Relaxed structures from a DFT study of interstitial Pt in HfSiO4 (I41/amd)

They can include metastable forms and reference structures, such as a clean host or a free molecule. Learned potentials proposed many of the starting structures, and made any amorphous part.

A periodic cell (Hf16O64PtSi16, charge -2), relaxed in r2SCAN with forces of up to 0.17 eV/Å left:
97
Lattice="6.5812 -6.5812 5.9708 6.5812 6.5812 5.9708 -6.5812 -6.5812 5.9708" pbc="T T T"
O -1.212 -1.68 2.674
O 1.217 -1.693 2.677
Hf 3.324 1.666 3.741
Si 0.002 -1.687 3.756
O 3.352 -2.822 4.152
O 3.289 -0.407 4.169
O -0.031 -2.888 4.848
O 0.025 -0.45 4.815
Hf 0.031 -5.022 5.246
Si 3.31 -1.622 5.245
O -4.485 -4.949 5.666
O -2.052 -4.913 5.652
O 4.537 -4.862 5.659
O 2.1 -4.746 5.703
O 4.539 1.601 5.651
O 2.111 1.65 5.657
O 2.091 -1.655 6.317
O 4.521 -1.643 6.318
Si -3.258 -4.958 6.73
Si 3.324 -4.884 6.741
Hf 0.009 -1.693 6.719
Si 3.33 1.632 6.734
Hf 6.528 4.898 6.718
Hf 6.601 -1.743 6.756
O 6.491 -3.848 7.05
O 6.605 -6.224 7.148
O 0.024 -3.76 7.146
O 6.532 2.83 7.103
O 0.104 -6.181 7.172
O 6.664 0.4 7.154
O -3.254 -6.186 7.79
O 3.308 -6.134 7.785
O -3.234 -3.759 7.814
O 3.316 0.411 7.809
O 3.353 2.82 7.839
O 3.355 -3.707 7.859
Hf -3.306 -8.249 8.236
Hf 3.289 -8.247 8.192
Si 0.049 -4.958 8.235
Si 6.605 -4.984 8.204
Hf 3.315 -1.645 8.245
Si 6.623 1.639 8.213
O 7.659 -2.233 8.447
O -1.158 -1.758 8.56
O 1.246 -1.674 8.646
O 5.344 -1.631 8.629
O -1.201 -8.233 8.655
O 1.239 -8.248 8.674
O 7.852 1.952 9.234
O -1.179 -4.983 9.299
O 5.401 -4.969 9.293
O 7.83 -4.984 9.277
O 1.256 -4.928 9.325
O 5.416 1.584 9.304
Si 0.02 -8.239 9.73
Hf 3.335 -4.94 9.718
Si 0.001 -1.681 9.697
Si 6.575 -1.637 9.733
Hf 3.344 1.631 9.731
Hf 10.017 1.704 9.719
Pt 8.331 -0.285 9.831
O 3.297 -9.457 10.133
O 3.317 -7.007 10.118
O 3.296 -2.872 10.146
O 9.965 -2.88 10.135
O 3.279 -0.442 10.173
O 10.573 -0.379 10.193
O 0.039 -9.461 10.801
O 0.018 -7.017 10.794
O -0.017 -2.893 10.782
O 6.565 -2.899 10.817
O 0.043 -0.461 10.774
O 6.015 -0.561 11.023
Hf 0.028 -11.56 11.203
Si 3.313 -8.226 11.195
Hf 0.035 -4.97 11.223
Hf 6.621 -4.939 11.191
Si 3.27 -1.674 11.243
Si 9.821 -1.573 11.157
O 2.12 -4.939 11.649
O 4.553 -4.921 11.589
O 2.103 -8.201 12.277
O 4.537 -8.244 12.254
O 2.025 -1.673 12.289
O 11.048 -1.686 12.324
O 4.409 -1.799 12.395
O 8.676 -1.744 12.385
Si 3.365 -4.946 12.698
Hf 6.535 -1.684 12.705
O 6.623 -6.185 13.12
O 6.629 -3.758 13.109
O 3.484 -6.169 13.738
O 3.361 -3.744 13.795
Hf 3.3 -8.27 14.197
Si 6.661 -4.962 14.185
O 7.872 -4.973 15.264
O 5.47 -4.874 15.281

A periodic cell (Hf16O64PtSi16, charge -3, atomic moments summing to 0.7 μB), relaxed in r2SCAN with forces of up to 0.22 eV/Å left:
97
Lattice="6.5812 -6.5812 5.9708 6.5812 6.5812 5.9708 -6.5812 -6.5812 5.9708" pbc="T T T"
O -1.184 -1.662 2.65
O 1.246 -1.651 2.692
Si 0.003 -1.655 3.733
Hf 3.316 1.647 3.756
O 3.342 -2.889 4.124
O 3.389 -0.496 4.09
O -0.019 -2.865 4.809
O -0.041 -0.442 4.806
Hf 0.053 -4.92 5.227
Si 3.306 -1.676 5.2
O 2.128 1.202 5.47
O 4.483 -5.091 5.638
O -2.072 -4.945 5.646
O 2.072 -4.758 5.587
O 4.518 1.628 5.642
O -4.532 -4.962 5.663
O 2.069 -1.673 6.257
O 4.501 -1.697 6.303
O 2.547 -6.942 6.426
Si 3.22 -5.287 6.723
Si -3.298 -4.954 6.713
Hf -0.005 -1.622 6.715
Hf 6.576 -1.648 6.737
Hf 6.563 4.926 6.727
Si 3.27 1.706 6.758
O -0.023 -6.041 7.121
O 6.526 -3.729 7.112
O 6.592 0.419 7.148
O 6.614 -6.158 7.154
O 0.002 -3.652 7.17
O 6.594 2.848 7.153
O -3.285 -6.167 7.795
O 3.219 -3.859 7.759
O -3.279 -3.735 7.772
O 3.268 0.393 7.796
O 3.837 2.725 8.037
O 3.73 -6.12 8.095
Hf -3.281 -8.246 8.217
Hf 3.311 -8.208 8.168
Si 0.019 -4.869 8.236
Si 6.592 -4.926 8.209
Hf 3.279 -1.724 8.16
Si 6.6 1.627 8.228
O -1.213 -8.188 8.647
O -1.169 -1.585 8.602
O 1.237 -1.646 8.614
O 5.348 -1.602 8.597
O 1.22 -8.046 8.674
O 7.762 -1.703 8.659
O 7.832 -4.87 9.25
O 1.233 -4.961 9.301
O -1.193 -4.932 9.303
O 7.849 1.66 9.259
O 5.449 -4.904 9.353
O 5.479 1.499 9.394
Si 0.008 -8.189 9.723
Hf 3.341 -4.957 9.713
Si 6.532 -1.67 9.723
Si 0.024 -1.639 9.699
Hf 3.361 1.628 9.696
Hf 9.888 1.61 9.723
O 10.059 -2.824 10.013
O 9.863 -0.467 10.03
O 3.289 -2.87 10.093
O 3.283 -0.45 10.119
O 3.238 -9.461 10.166
O 3.249 -7.007 10.224
O 6.291 -2.905 10.721
O -0.003 -9.44 10.765
O -0.034 -7.009 10.839
O 0.031 -2.87 10.756
O 0.058 -0.428 10.778
O 6.596 -0.448 10.808
Hf -0.02 -11.528 11.198
Si 3.262 -8.252 11.234
Hf -0.014 -4.931 11.215
Hf 6.598 -4.945 11.172
Si 3.26 -1.663 11.183
Si 9.794 -1.595 11.28
O 4.505 -4.984 11.606
O 2.057 -4.915 11.648
O 11.194 -1.641 12.22
O 2.048 -8.261 12.321
O 4.504 -8.254 12.289
Pt 8.44 -3.018 12.342
O 2.052 -1.684 12.268
O 4.449 -1.636 12.289
Si 3.297 -4.952 12.69
Hf 6.486 -1.484 12.721
O 6.609 -6.147 13.102
O 6.381 -3.72 13.135
O 3.298 -6.169 13.755
O 3.333 -3.731 13.761
Hf 3.308 -8.257 14.23
Si 6.585 -4.94 14.189
O 7.815 -4.897 15.248
O 5.386 -4.987 15.291

A periodic cell (Hf16O64PtSi16, charge -2), relaxed in r2SCAN with forces of up to 0.24 eV/Å left:
97
Lattice="6.5812 -6.5812 5.9708 6.5812 6.5812 5.9708 -6.5812 -6.5812 5.9708" pbc="T T T"
O -1.217 -1.701 2.652
O 1.217 -1.657 2.685
Si -0.023 -1.657 3.732
Hf 3.345 1.687 3.74
O 3.33 -2.852 4.111
O 3.322 -0.443 4.142
O -0.023 -2.86 4.816
O -0.021 -0.434 4.802
Hf 0.052 -4.912 5.215
Si 3.301 -1.664 5.215
O -4.519 -4.973 5.65
O -2.067 -4.951 5.645
O 4.499 -5.047 5.64
O 2.077 -4.72 5.581
O 4.564 1.603 5.635
O 2.157 1.388 5.667
O 2.075 -1.673 6.279
O 4.515 -1.716 6.294
O 2.61 -6.873 6.391
Si 3.238 -5.259 6.714
Si -3.291 -4.959 6.711
Hf 6.589 -1.662 6.75
Hf 0.001 -1.635 6.714
Hf 6.565 4.921 6.731
Si 3.394 1.518 6.76
O -0.008 -6.052 7.119
O 6.57 -3.741 7.135
O 6.59 2.842 7.137
O 6.628 -6.164 7.175
O 0.006 -3.664 7.164
O 6.598 0.41 7.152
O -3.286 -6.161 7.808
O 3.224 -3.859 7.766
O -3.281 -3.746 7.782
O 3.352 0.297 7.819
O 3.534 2.695 7.893
Hf 3.279 -8.167 8.111
O 3.736 -6.107 8.097
Hf -3.314 -8.231 8.233
Si 0.029 -4.875 8.23
Si 6.621 -4.935 8.238
Hf 3.294 -1.791 8.18
Si 6.596 1.63 8.218
O 1.2 -8.087 8.645
O 1.25 -1.655 8.625
O -1.154 -1.591 8.586
O 5.361 -1.631 8.598
O -1.233 -8.176 8.674
O 7.78 -1.705 8.68
O 1.243 -4.967 9.296
O -1.184 -4.944 9.295
O 7.848 -4.889 9.317
O 5.422 1.594 9.338
O 7.826 1.647 9.269
O 5.457 -4.907 9.364
Si 0.008 -8.203 9.732
Hf 3.349 -4.97 9.72
Si 6.538 -1.67 9.734
Si 0.028 -1.644 9.699
Hf 3.325 1.61 9.711
Hf 9.878 1.644 9.721
O 10.123 -2.817 10.014
O 9.915 -0.432 9.991
O 3.253 -9.484 10.139
O 3.296 -2.884 10.115
O 3.282 -0.454 10.141
O 3.226 -7.021 10.211
O 6.273 -2.905 10.741
O 0.012 -9.455 10.769
O -0.006 -7.016 10.837
O 0.035 -2.879 10.752
O 0.043 -0.433 10.783
O 6.555 -0.432 10.801
Hf -0.022 -11.535 11.214
Si 3.264 -8.274 11.213
Hf 0.037 -4.938 11.203
Hf 6.554 -4.949 11.203
Si 3.251 -1.669 11.196
Si 9.844 -1.514 11.241
O 4.501 -4.984 11.615
O 2.065 -4.911 11.643
Pt 8.356 -2.868 12.134
O 11.19 -1.659 12.227
O 2.06 -8.285 12.316
O 4.504 -8.26 12.277
O 2.042 -1.687 12.278
O 4.429 -1.64 12.316
Si 3.291 -4.946 12.698
Hf 6.438 -1.48 12.758
O 6.591 -6.161 13.104
O 6.415 -3.742 13.135
O 3.288 -6.165 13.747
O 3.318 -3.725 13.769
Hf 3.323 -8.249 14.211
Si 6.566 -4.96 14.198
O 7.815 -4.935 15.229
O 5.375 -4.972 15.294

A periodic cell (Hf16O64PtSi16, charge -3, atomic moments summing to 0.8 μB), relaxed in r2SCAN with forces of up to 0.22 eV/Å left:
97
Lattice="6.5812 -6.5812 5.9708 6.5812 6.5812 5.9708 -6.5812 -6.5812 5.9708" pbc="T T T"
O -1.2 -1.701 2.652
O 1.233 -1.66 2.685
Si -0.007 -1.654 3.738
Hf 3.33 1.694 3.75
O 3.336 -2.861 4.122
O 3.349 -0.449 4.131
O -0.018 -2.868 4.815
O 0.014 -0.443 4.81
Hf 0.048 -4.919 5.225
Si 3.309 -1.662 5.211
O 4.493 -5.064 5.648
O 2.072 -4.734 5.589
O 4.576 1.62 5.647
O -4.519 -4.97 5.654
O -2.069 -4.952 5.654
O 2.193 1.283 5.665
O 2.088 -1.678 6.283
O 4.524 -1.707 6.285
O 2.583 -6.905 6.393
Si 3.23 -5.274 6.721
Si -3.294 -4.954 6.72
Hf 6.594 -1.663 6.747
Hf 0.008 -1.615 6.701
Hf 6.578 4.921 6.738
Si 3.393 1.543 6.77
O -0.008 -6.081 7.116
O 6.564 -3.74 7.125
O 6.607 0.412 7.147
O 6.585 2.843 7.141
O 6.628 -6.162 7.172
O 0.002 -3.672 7.165
O -3.296 -6.152 7.816
O 3.223 -3.862 7.761
O -3.278 -3.732 7.779
O 3.359 0.317 7.839
O 3.558 2.704 7.925
Hf 3.292 -8.195 8.072
O 3.724 -6.119 8.098
Hf -3.293 -8.223 8.237
Si 0.023 -4.898 8.221
Si 6.619 -4.932 8.235
Hf 3.297 -1.785 8.177
Si 6.594 1.629 8.219
O 1.219 -8.136 8.618
O -1.147 -1.57 8.582
O 1.252 -1.646 8.614
O 5.359 -1.586 8.56
O -1.219 -8.176 8.668
O 7.772 -1.738 8.69
O -1.187 -4.957 9.295
O 1.241 -4.974 9.29
O 5.451 -4.885 9.348
O 7.858 -4.882 9.29
O 5.424 1.585 9.343
O 7.825 1.65 9.27
Si 0.026 -8.214 9.713
Hf 3.36 -4.972 9.728
Si 6.51 -1.664 9.731
Si 0.034 -1.64 9.694
Hf 3.325 1.615 9.721
Hf 9.871 1.637 9.728
O 10.186 -2.805 10
O 9.886 -0.441 10.001
O 3.26 -2.875 10.106
O 3.297 -0.451 10.146
O 3.26 -9.477 10.155
O 3.208 -6.993 10.251
O 0.043 -2.879 10.744
O 6.036 -2.811 10.749
O 0.019 -9.461 10.762
O 0.019 -7.024 10.822
O 0.067 -0.435 10.782
O 6.594 -0.418 10.791
Hf -0.027 -11.54 11.22
Si 3.267 -8.262 11.221
Hf 0.037 -4.941 11.194
Hf 6.558 -4.884 11.203
Si 3.266 -1.669 11.2
Si 9.844 -1.538 11.252
O 4.473 -4.943 11.616
O 2.047 -4.894 11.653
Pt 8.378 -2.979 12.033
O 11.217 -1.629 12.213
O 2.063 -8.288 12.328
O 4.51 -8.255 12.282
O 2.048 -1.688 12.277
O 4.423 -1.602 12.342
Si 3.28 -4.932 12.703
Hf 6.476 -1.559 12.71
O 6.591 -6.144 13.109
O 6.326 -3.721 13.194
O 3.284 -6.16 13.75
O 3.303 -3.721 13.786
Hf 3.326 -8.244 14.214
Si 6.545 -4.953 14.209
O 7.808 -4.927 15.233
O 5.367 -5.003 15.322

A periodic cell (Hf42O168PtSi42, charge -3, atomic moments summing to 0.7 μB), relaxed in r2SCAN:
253
Lattice="-13.1625 0 5.9708 -6.5812 -13.1625 0 3.2906 3.2906 14.927" pbc="T T T"
O -4.526 -8.226 0.329
Si -3.289 -4.935 0.736
O -6.565 -12.74 1.139
O -6.633 -10.304 1.15
O -9.906 -12.744 1.821
O -3.292 -6.151 1.795
O -3.291 -3.711 1.8
Si -6.6 -11.526 2.22
Si -6.586 -4.933 2.225
Hf -3.283 -1.66 2.231
O -7.817 -8.15 2.617
O -5.357 -1.651 2.649
O -1.208 -1.66 2.624
O -5.399 -8.262 2.665
O -7.829 -11.629 3.275
O -11.95 -11.513 3.323
O -5.384 -11.484 3.282
O -7.794 -4.937 3.311
O -5.369 -4.937 3.292
Hf -9.875 -11.541 3.74
Si -6.627 -8.261 3.742
Hf -3.296 -4.96 3.742
Hf -9.858 -4.944 3.741
Si -6.576 -1.632 3.723
O -3.291 -7.03 4.043
O -9.895 -9.457 4.141
O -3.244 -2.859 4.098
O -3.304 -0.45 4.14
O -9.887 -7.021 4.151
O -9.861 -2.864 4.152
O -6.897 -9.55 4.664
O -13.173 -9.441 4.803
O -13.166 -7.002 4.805
O -6.629 -7.025 4.822
O -6.609 -2.844 4.798
O -0.057 -0.473 4.802
O -6.575 -0.414 4.797
Hf -6.589 -11.563 5.178
Hf -13.17 -11.506 5.222
Si -9.915 -8.246 5.222
Hf -13.157 -4.932 5.223
Hf -6.538 -4.906 5.207
Si -3.286 -1.681 5.21
Si -9.868 -1.644 5.228
O -8.686 -11.602 5.606
O -17.676 -11.525 5.628
O -15.242 -11.529 5.625
O -11.103 -11.528 5.645
O -2.109 -5.06 5.622
O -11.086 -4.94 5.643
O -8.656 -4.929 5.631
O -4.523 -4.738 5.573
Pt -4.768 -9.555 6.317
O -15.236 -8.227 6.294
O -11.133 -8.243 6.294
O -8.733 -8.23 6.332
O -11.087 -1.653 6.3
O -4.512 -1.664 6.277
O -2.079 -1.701 6.3
O -8.65 -1.637 6.303
O -4.016 -6.912 6.414
Si -9.874 -11.569 6.718
Si -16.46 -11.526 6.709
Hf -13.185 -8.22 6.725
Si -3.367 -5.282 6.709
Si -9.864 -4.941 6.72
Hf -13.155 -1.646 6.707
Hf -6.575 -1.624 6.708
Hf -6.707 -8.045 6.767
O -13.171 -10.298 7.128
O -6.787 -10.324 7.122
O -13.155 -6.142 7.12
O -6.619 -6.03 7.118
O -13.158 -3.719 7.127
O -6.591 -3.648 7.149
O -6.58 0.438 7.12
O -0.003 0.402 7.133
O -16.462 -10.303 7.756
O -9.865 -10.336 7.789
O -9.873 -6.161 7.799
O -3.383 -3.847 7.751
O -9.866 -3.724 7.798
O -9.876 0.419 7.779
O -3.291 0.376 7.791
Hf -3.27 -8.189 8.142
O -2.83 -6.091 8.091
Si -13.158 -11.515 8.209
Hf -9.893 -8.249 8.218
Si -13.161 -4.935 8.211
Si -6.582 -4.852 8.232
Hf -3.293 -1.78 8.168
Hf -9.854 -1.642 8.218
Si -0.011 1.633 8.199
Hf -16.444 -8.243 8.252
O -14.334 -8.187 8.588
O -11.934 -8.233 8.626
O -11.941 -1.656 8.626
O -1.216 -1.678 8.622
O -7.774 -1.641 8.611
O -5.35 -1.634 8.619
O -7.833 -8.182 8.678
O -5.381 -8.03 8.653
O -14.368 -11.539 9.284
O -11.937 -11.522 9.276
O -14.379 -4.934 9.281
O -11.944 -4.94 9.284
O -7.803 -4.901 9.303
O -5.369 -4.933 9.307
O -1.212 1.61 9.305
O 1.222 1.692 9.267
Hf -16.448 -11.489 9.718
Si -13.155 -8.227 9.707
Si -6.579 -8.173 9.72
Hf -9.885 -4.941 9.714
Hf -3.239 -4.942 9.71
Si -13.169 -1.68 9.691
Si -6.566 -1.632 9.698
Si 0.005 -1.643 9.697
Hf -3.292 1.611 9.695
O -16.269 -9.395 9.998
O -9.78 -0.481 10.043
O -9.879 -9.454 10.115
O -9.891 -7.016 10.127
O -9.869 -2.883 10.126
O -3.284 -2.857 10.097
O -3.288 -0.43 10.12
O -3.327 -6.971 10.228
O -13.129 -9.455 10.767
O -6.568 -9.417 10.773
O -13.122 -7.009 10.778
O -6.618 -6.988 10.835
O -13.171 -2.894 10.769
O -6.578 -2.848 10.78
O -6.566 -0.423 10.783
O 0.008 -0.417 10.767
Hf -13.199 -11.505 11.202
Si -9.882 -8.239 11.198
Si -3.321 -8.227 11.217
Hf -13.212 -4.964 11.214
Hf -6.575 -4.924 11.206
Si -9.86 -1.637 11.179
Si -3.286 -1.646 11.184
Hf 0.015 1.664 11.171
Si -16.526 -8.152 11.267
O -11.062 1.223 11.448
O -15.241 -11.513 11.597
O -11.1 -4.938 11.614
O -8.66 -4.932 11.614
O -4.527 -4.904 11.649
O -2.064 -4.908 11.644
O -4.507 1.638 11.605
O 2.062 1.637 11.626
O -2.066 1.653 11.606
O -15.135 -8.22 12.221
O -11.089 -1.653 12.247
O -11.085 -8.235 12.29
O -8.659 -8.235 12.273
O -4.522 -8.232 12.323
O -4.499 -1.657 12.271
O -2.067 -1.655 12.263
O -8.653 -1.629 12.275
Si -16.489 -11.387 12.71
Hf -13.189 -8.235 12.707
Hf -6.588 -8.218 12.699
Si -9.881 -4.921 12.69
Si -3.297 -4.93 12.7
Hf -13.157 -1.657 12.676
Hf -6.581 -1.634 12.684
Hf 0.012 -1.636 12.681
Si -3.288 1.649 12.677
O -13.134 -10.315 13.123
O -6.592 -10.294 13.095
O -13.149 -6.147 13.133
O -6.591 -6.147 13.121
O -13.17 -3.725 13.095
O -6.6 -3.707 13.107
O -6.572 0.422 13.104
O 0 0.432 13.09
O -9.855 -10.3 13.763
O -3.294 -6.151 13.772
O -9.86 -6.143 13.767
O -9.866 -3.702 13.766
O -3.291 -3.714 13.78
O -3.277 0.428 13.754
O -9.91 0.458 13.763
O -15.919 -10.387 13.994
Hf -9.879 -8.219 14.175
Hf -3.298 -8.226 14.178
Si -13.151 -4.92 14.2
Si -6.584 -4.925 14.183
Hf -9.873 -1.583 14.165
Hf -3.283 -1.647 14.172
Si -6.56 1.628 14.197
Si 0.004 1.648 14.166
O -14.344 -8.23 14.608
O -11.915 -8.225 14.63
O -7.805 -8.221 14.594
O -5.376 -8.242 14.608
O -11.945 -1.652 14.584
O -7.792 -1.631 14.6
O -5.361 -1.645 14.593
O -1.212 -1.633 14.577
O -1.21 1.644 15.247
O -5.314 1.652 15.247
O 1.222 1.651 15.242
O -11.907 -4.935 15.252
O -7.795 -4.929 15.267
O -5.366 -4.928 15.251
O -14.289 -4.797 15.357
O -7.692 1.498 15.359
Si -13.149 -8.225 15.687
Si -6.594 -8.232 15.679
Hf -9.867 -4.92 15.669
Hf -3.289 -4.932 15.687
Si -6.575 -1.647 15.677
Hf -9.805 1.674 15.655
Hf -3.276 1.651 15.664
O -16.521 -9.44 16.132
O -9.854 -9.439 16.09
O -9.858 -6.999 16.092
O -9.864 -2.859 16.092
O -3.287 -2.85 16.07
O -9.859 -0.429 16.081
O -3.293 -0.422 16.077
O -6.59 -2.871 16.749
O -13.155 -9.445 16.766
O -13.16 -7.005 16.768
O -6.582 -7.014 16.753
O -13.117 -2.833 16.78
O -6.533 -0.455 16.784
Si -9.871 -8.219 17.165
Hf -13.154 -4.917 17.182
Hf -6.579 -4.939 17.162
Si -9.859 -1.638 17.161
Hf -6.564 1.631 17.175
O -11.085 -4.927 17.581
O -8.653 -4.931 17.585
O -8.643 1.65 17.6
O -4.495 1.658 17.571
O -11.092 -8.221 18.239
O -11.072 -1.631 18.247
O -8.644 -1.64 18.246
O -15.251 -8.248 18.262
Hf -13.178 -8.225 18.661
Si -9.872 -4.93 18.659
Si -9.877 1.645 18.654
O -13.168 -6.151 19.082
O -13.156 -3.713 19.084
O -6.573 2.861 19.079
O -9.863 0.429 19.738
O -9.876 2.855 19.741
Si -13.175 -4.934 20.164
O -11.942 -1.633 20.553

A periodic cell (Hf42O168PtSi42, charge -3, atomic moments summing to 0.8 μB), relaxed in r2SCAN with forces of up to 0.12 eV/Å left:
253
Lattice="-13.1625 0 5.9708 -6.5812 -13.1625 0 3.2906 3.2906 14.927" pbc="T T T"
O -4.53 -8.233 0.331
Si -3.29 -4.928 0.731
O -6.548 -12.74 1.152
O -6.61 -10.31 1.157
O -9.898 -12.739 1.821
O -3.299 -6.147 1.781
O -3.288 -3.704 1.798
Si -6.58 -11.526 2.24
Si -6.586 -4.934 2.225
Hf -3.276 -1.647 2.238
O -7.821 -8.107 2.581
O -5.362 -1.652 2.647
O -1.198 -1.637 2.636
O -5.412 -8.295 2.684
O -7.83 -11.602 3.271
O -11.955 -11.519 3.319
O -7.801 -4.932 3.302
O -5.368 -4.929 3.289
Hf -9.877 -11.525 3.741
Si -6.664 -8.245 3.746
Hf -9.856 -4.938 3.744
Hf -3.296 -4.933 3.732
Si -6.582 -1.638 3.723
O -3.272 -7.008 4.011
O -9.942 -9.441 4.127
O -9.887 -7.012 4.149
O -9.864 -2.862 4.146
O -3.241 -2.841 4.095
O -3.306 -0.436 4.142
O -7.157 -9.446 4.691
O -13.183 -9.448 4.801
O -13.176 -7.006 4.803
O -6.618 -6.996 4.807
O -6.612 -2.847 4.802
O 0.024 -0.466 4.818
O -6.583 -0.419 4.795
Hf -13.175 -11.513 5.218
Hf -6.633 -11.484 5.214
Si -9.926 -8.238 5.219
Hf -13.156 -4.936 5.226
Hf -6.535 -4.917 5.215
Si -3.285 -1.666 5.211
Si -9.866 -1.647 5.226
O -8.73 -11.557 5.604
O -17.676 -11.532 5.626
O -15.248 -11.531 5.624
O -2.1 -5.035 5.617
O -11.085 -4.934 5.643
O -8.657 -4.928 5.632
O -4.518 -4.707 5.569
O -11.131 -11.527 5.652
Pt -4.821 -9.534 6.027
O -15.243 -8.235 6.291
O -11.149 -8.24 6.286
O -4.512 -1.658 6.276
O -2.076 -1.684 6.298
O -11.085 -1.649 6.299
O -8.651 -1.635 6.304
O -8.769 -8.195 6.356
O -3.98 -6.869 6.378
Si -9.902 -11.556 6.723
Si -16.462 -11.531 6.708
Hf -13.186 -8.22 6.723
Hf -6.719 -8.133 6.737
Si -3.357 -5.248 6.704
Si -9.864 -4.934 6.721
Hf -13.152 -1.645 6.715
Hf -6.575 -1.641 6.707
O -13.181 -10.302 7.13
O -13.153 -6.137 7.113
O -6.61 -6.074 7.115
O -13.161 -3.715 7.126
O -6.596 -3.673 7.149
O -6.588 0.427 7.117
O -0.019 0.403 7.146
O -6.867 -10.323 7.19
O -3.374 -3.83 7.749
O -16.469 -10.308 7.761
O -9.894 -10.333 7.804
O -9.887 -6.147 7.807
O -9.862 -3.716 7.798
O -9.878 0.423 7.79
O -3.299 0.385 7.794
Hf -3.297 -8.167 8.048
O -2.844 -6.082 8.09
Si -13.164 -11.525 8.2
Hf -16.443 -8.236 8.24
Hf -9.895 -8.24 8.219
Si -13.158 -4.931 8.208
Si -6.584 -4.89 8.222
Hf -3.29 -1.771 8.171
Hf -9.856 -1.637 8.221
Si -0.053 1.62 8.219
O -14.328 -8.17 8.575
O -11.935 -8.231 8.621
O -5.378 -8.117 8.603
O -11.935 -1.663 8.616
O -1.216 -1.675 8.627
O -7.781 -1.64 8.619
O -5.353 -1.643 8.612
O -7.834 -8.178 8.676
O -14.37 -11.551 9.278
O -18.529 -11.479 9.292
O -11.945 -11.533 9.275
O -14.379 -4.93 9.274
O -11.943 -4.934 9.282
O -7.803 -4.919 9.299
O -5.369 -4.948 9.3
O -1.227 1.574 9.344
O 1.211 1.658 9.253
Hf -16.435 -11.457 9.71
Si -13.154 -8.222 9.701
Si -6.567 -8.198 9.698
Hf -9.886 -4.942 9.71
Hf -3.244 -4.947 9.716
Si -13.15 -1.66 9.701
Si -6.564 -1.641 9.696
Si 0.005 -1.649 9.7
Hf -3.293 1.61 9.695
O -16.175 -9.389 9.989
O -9.875 -9.462 10.12
O -9.89 -7.017 10.127
O -9.868 -2.874 10.12
O -3.286 -2.859 10.1
O -9.815 -0.458 10.077
O -3.296 -0.432 10.124
O -3.35 -6.964 10.248
O -13.118 -9.457 10.754
O -6.561 -9.438 10.761
O -13.117 -7.007 10.777
O -6.579 -7.008 10.811
O -13.167 -2.887 10.768
O -6.571 -2.859 10.774
O -6.555 -0.434 10.784
O 0.013 -0.429 10.778
Hf -13.143 -11.509 11.184
Si -9.871 -8.243 11.195
Si -3.314 -8.243 11.2
Si -16.495 -8.093 11.243
Hf -13.208 -4.953 11.208
Hf -6.574 -4.938 11.193
Si -9.859 -1.643 11.187
Si -3.287 -1.65 11.185
Hf 0.006 1.649 11.182
O -15.171 -11.525 11.604
O -11.095 -4.941 11.613
O -8.658 -4.945 11.609
O -2.065 -4.91 11.646
O -10.978 1.303 11.624
O -4.493 1.63 11.606
O -2.06 1.645 11.624
O 2.068 1.631 11.616
O -4.532 -4.898 11.653
O -15.117 -8.213 12.202
O -4.516 -8.269 12.313
O -11.073 -8.241 12.288
O -8.649 -8.241 12.268
O -11.071 -1.672 12.275
O -8.641 -1.655 12.269
O -4.499 -1.663 12.274
O -2.068 -1.658 12.264
Hf -13.169 -8.235 12.702
Hf -6.58 -8.227 12.689
Si -9.876 -4.947 12.684
Si -3.299 -4.936 12.701
Hf -13.153 -1.643 12.668
Hf -6.578 -1.648 12.682
Hf 0.011 -1.641 12.683
Si -9.779 1.58 12.715
Si -3.281 1.641 12.687
O -13.123 -10.32 13.102
O -6.584 -10.301 13.094
O -6.595 -6.157 13.107
O -13.151 -6.148 13.133
O -13.165 -3.72 13.094
O -6.601 -3.717 13.101
O -6.566 0.412 13.112
O 0.009 0.431 13.095
O -9.865 -10.308 13.77
O -9.861 -6.164 13.764
O -3.299 -6.162 13.768
O -9.858 -3.734 13.769
O -3.289 -3.719 13.78
O -9.791 0.364 13.801
O -3.286 0.421 13.761
O -16.217 -10.422 13.869
Hf -9.877 -8.231 14.173
Hf -3.3 -8.233 14.178
Si -13.153 -4.917 14.196
Si -6.59 -4.936 14.174
Hf -9.866 -1.661 14.19
Hf -3.283 -1.653 14.172
Si -6.558 1.633 14.186
Si 0.006 1.647 14.173
O -14.361 -8.28 14.583
O -11.923 -8.226 14.627
O -7.804 -8.228 14.594
O -5.373 -8.238 14.604
O -11.939 -1.657 14.594
O -7.789 -1.659 14.597
O -5.359 -1.654 14.595
O -1.213 -1.623 14.571
O -11.907 -4.937 15.248
O -5.369 -4.939 15.237
O -1.211 1.644 15.249
O -7.799 -4.936 15.261
O -7.738 1.596 15.308
O -5.333 1.643 15.256
O 1.224 1.653 15.25
O -14.29 -4.8 15.355
Si -13.171 -8.235 15.672
Si -6.591 -8.229 15.676
Hf -9.868 -4.943 15.673
Hf -3.296 -4.938 15.69
Si -6.575 -1.65 15.676
Hf -3.278 1.644 15.668
Hf -9.844 1.658 15.67
O -16.485 -9.462 16.114
O -9.863 -9.447 16.087
O -9.862 -7.011 16.088
O -9.863 -2.873 16.096
O -3.273 -2.849 16.066
O -9.867 -0.44 16.102
O -3.296 -0.424 16.075
O -13.183 -7.009 16.749
O -6.583 -7.006 16.746
O -13.158 -9.446 16.763
O -6.592 -2.863 16.754
O -13.121 -2.841 16.781
O -6.563 -0.439 16.761
Si -9.874 -8.228 17.164
Hf -13.159 -4.923 17.177
Hf -6.585 -4.931 17.156
Si -9.861 -1.652 17.172
Hf -6.574 1.639 17.168
O -11.092 -4.939 17.578
O -8.667 -4.928 17.578
O -8.647 1.639 17.593
O -4.502 1.652 17.568
O -11.097 -8.223 18.234
O -15.248 -8.257 18.257
O -11.075 -1.652 18.253
O -8.644 -1.654 18.252
Hf -13.181 -8.23 18.651
Si -9.88 -4.936 18.659
Si -9.874 1.639 18.657
O -13.176 -6.157 19.077
O -13.164 -3.716 19.085
O -6.575 2.857 19.073
O -9.866 0.421 19.736
O -9.873 2.848 19.744
Si -13.181 -4.94 20.161
O -11.942 -1.63 20.551
